Simulation summary

compound & space group & system & functional & V/N [Å³/atom] & expt. \\
\hline
Co3 Ni1 & P2/m, monoclinic & - & EAM (force field) & 11.2 & - \\
ZrAlB4 & Pmmm & +1% biaxial strain in the (001) plane & DFT (PBE) & 9.6 & - \\
C1 Hf5 N4 & R-3m, rhombohedral & -0.8% biaxial strain parallel to (0001) & PET-MAD-S 1.6 (machine-learned potential) & 11.7 & - \\
ordered NbWS2.5Se1.5 & P3m1, trigonal & - & GFN1-xTB (tight binding) & 17.3 & - \\
Mn1 O6 Pd1 Ti2 & R3, rhombohedral & - & DFT (PBEsol) & 10.7 & - \\
ordered Sc0.5Ga0.5N & P-4m2, tetragonal & - & SevenNet-l3i5 (machine-learned potential) & 13.3 & - \\
Mg1 O2 Sn1 & P4mm, tetragonal & - & rev-vdW-DF2 & 18.0 & - \\
L10 NiFe & P4/mmm & - & DFT (PBE) & 11.4 & volume = 11.49 Å³/atom (diffraction) \\
CdZnGeO4 & Imma & +0.5% biaxial strain in the (010) plane & MACE-MPA-0 (machine-learned potential) & 12.2 & - \\
Ag1 K5 Te3 & P-62m, hexagonal & - & DFT (PBE) & 45.1 & - \\
Ag2 Cd1 Sn1 & Fm-3m, cubic & - & DFT (PBEsol) & 19.7 & - \\
Hf1 O8 Ta1 Ti2 & Cmmm, orthorhombic & - & SevenNet-l3i5 (machine-learned potential) & 11.6 & - \\
β-Sn3N4 & - & +2% biaxial strain parallel to (11-20) & DFT-LDA & 16.1 & - \\
Ge2 Sb1 Sc1 Te5 & P3m1, trigonal & +1% biaxial strain parallel to (0001) & rev-vdW-DF2 & 29.5 & - \\
Al2 La1 O6 Y1 & P-3m1, trigonal & - & DFT (PBE) & 12.9 & - \\
Bi1 S4 V1 & P-6m2, hexagonal & - & PBE+D3(BJ) & 20.0 & - \\
C1 Si2 & P-3m1, trigonal & - & PET-MAD-S 1.6 (machine-learned potential) & 13.1 & - \\
Mo1 Se1 Te1 & P-6m2, hexagonal & -1.2% biaxial strain parallel to (0001) & rev-vdW-DF2 & 22.4 & - \\
ordered HgS0.5Te0.5 & P-4m2, tetragonal & - & DFT-LDA & 29.1 & - \\
ordered AlAs0.5Sb0.5 & P3m1, trigonal & -1% [1-100] uniaxial strain & DFT-LDA & 25.4 & - \\
LiYS2 & R-3m & - & DFT (PBE) & 20.4 & - \\
wurtzite ZnS & - & +1.5% biaxial strain parallel to (10-10) & Stillinger-Weber (force field) & 20.0 & unstrained ZnS (P63mc): volume = 19.81 Å³/atom (diffraction) \\
Ag1 Au7 & Pmmm, orthorhombic & +1.5% [001] uniaxial strain & PET-MAD-S 1.6 (machine-learned potential) & 17.8 & - \\
Nb2 P5 & Pnma, orthorhombic & -1% biaxial strain parallel to (001) & SevenNet-0 (machine-learned potential) & 15.9 & - \\
Hf1 O6 Sc2 Sn1 & R-3, rhombohedral & pressure: 3 GPa & DFT (PBE) & 13.9 & - \\
Ni3 Rb2 S4 & Fmmm, orthorhombic & - & PET-OMat-S+D3(BJ) (machine-learned potential) & 21.3 & - \\
ordered Hf0.5Zr0.5SSe & Cm, monoclinic & - & PBE+D3(BJ) & 23.0 & - \\
In1 N5 Sc3 Y1 & Cm, monoclinic & +2.4% [010] uniaxial strain & PET-OMat-S+D3(BJ) (machine-learned potential) & 12.3 & - \\
Cr1 N3 Ti1 Zr1 & Imm2, orthorhombic & -0.5% biaxial strain parallel to (001) & DFT (PBE) & 10.2 & - \\
Ba2 La1 O6 Ta1 & R-3, rhombohedral & - & DFT (PBE) & 16.6 & - \\
Co & Im-3m, cubic & - & RPBE & 11.5 & Co (Fm-3m): volume = 11.17 Å³/atom (diffraction) \\
Ir2 O8 Ru1 W1 & Cmmm, orthorhombic & -3% biaxial strain parallel to (100) & DFT (PBE) & 10.7 & - \\